DFT results

Mo₂Ni₄Al₃Ga₃ (space group No. 139) by r²SCAN+rVV10 => volume per atom 12.8 A^3/atom
NaLi₂BrI₂ (space group No. 139), pressure: 2 GPa by r2SCAN meta-GGA => lowest q = 0 optical phonon frequency ν_opt (minus sign if imaginary) 50.49 1/cm, relative permittivity εr (electronic contribution, averaged over directions) 3.567, directionally averaged long-wavelength refractive index 1.889, birefringence n∥ − n⊥ relative to the optic axis -0.021
Pb2Fe2OS2F2 (space group I4/mmm), at 6 GPa by MS0 => computed Eg 0.00 eV
LaNi₄Ga (space group No. 65) by PET-OMat-S (machine-learned potential) => incompressibility 127 GPa
SrLaYAg (space group No. 99), using the CaLaYAg cell parameters by HSE06 hybrid DFT (remark: doubtful) => average Fermi velocity 3.228 10⁵ m/s
zinc-blende ZnSe (space group No. 216), uniaxial [111] strain of -1.5% by PBEsol+U => volume per atom 22.4 A^3/atom; vs experimental value: unstrained ZnSe (F-43m): volume = 22.76 Å³/atom (diffraction)
BaSrBiInS5 (space group Cmc21) by HSE06 hybrid DFT => computed Eg 2.40 eV
Sn₆PbSi₃ (space group No. 160), using the Sn₆GeSi₃ cell parameters by r2SCAN meta-GGA => lowest q = 0 optical phonon frequency ν_opt (minus sign if imaginary) 18.67 1/cm
BaPtZn (space group No. 194), uniaxial [11-20] strain of -1% by HSE06 hybrid DFT => DOS near EF (about ±0.2 eV) 0.360 states/eV per atom, strain energy 0.469 meV atom⁻¹, uniaxial stress (+ tensile, − compressive) -0.586 GPa
NiAgCu3 (space group R3m) by MACE-MPA-0 (machine-learned potential) => elastic stiffness coefficient c44 39.72 GPa, νH 0.338, aggregate compressional wave velocity VP 4.568 km/s, polycrystalline shear wave velocity 2.259 km/s, elastic Debye temperature θD 319.9 K
K₂ZrBr₅I (space group No. 107) by evGW@r²SCAN => computed Eg 5.67 eV
cubic perovskite BaMoO₃ (space group No. 221), uniaxial [001] strain of -1% by r2SCAN meta-GGA => DOS near EF (about ±0.2 eV) 0.380 states/eV per atom, strain energy 0.690 meV atom⁻¹, uniaxial stress (+ tensile, − compressive) -2.130 GPa
SiGe (space group No. 24) by HSE06 hybrid DFT => computed Eg (direct) 1.223 eV
K2HgSiSe4 (space group I-42m), -2.4% uniaxial strain along [001] by PET-MAD-S 1.6 (machine-learned potential) => volume per atom 27.1 A^3/atom
Pb3TeO4I2 (space group Amm2) by CAM-B3LYP => volume per atom 23.4 A^3/atom
CsRb₂MgCl₅ (space group No. 71) by DFT (PBEsol) => volume per atom 30.9 A^3/atom
carbon monoxide (space group No. 198) by rVV10 (remark: without LO-TO splitting) => highest optical phonon frequency at Γ 2107 1/cm; vs experimental value: highest zone-centre phonon = 2139 cm⁻¹ (Raman scattering)
Sn6Si3Ge (space group R3m), +1% uniaxial strain along [11-20], other dimensions held by r²SCANh => computed Eg 0.20 eV
Mg₃Zn₄S₅Se₂ (space group No. 160), +1.2% [0001]/[11-20] shear strain by SevenNet-0+D3(BJ) (machine-learned potential) => strain energy 0.178 meV atom⁻¹, σ_shear 0.219 GPa
BaSr₃H₄N₄ (space group No. 44) by DFT (PBEsol) => volume per atom 15.4 A^3/atom
LaZnSi (space group Imma) by optB88-vdW => DOS near EF (about ±0.2 eV) 0.534 states/eV per atom
SrAl₂ (space group No. 141) by BLYP => DOS near EF (about ±0.2 eV) 0.677 states/eV per atom
CaMnF₆ (space group No. 148), uniaxial [0001] strain of -3% by HISS => largest atomic spin magnetic moment 2.651 μB, strain energy 1.342 meV atom⁻¹, uniaxial stress (+ tensile, − compressive) -0.859 GPa
CaZrPd2 (space group P4/mmm) by DFT (PBEsol) (remark: doubtful) => DOS near EF (about ±0.2 eV) 0.639 states/eV per atom, average Fermi velocity 4.371 10⁵ m/s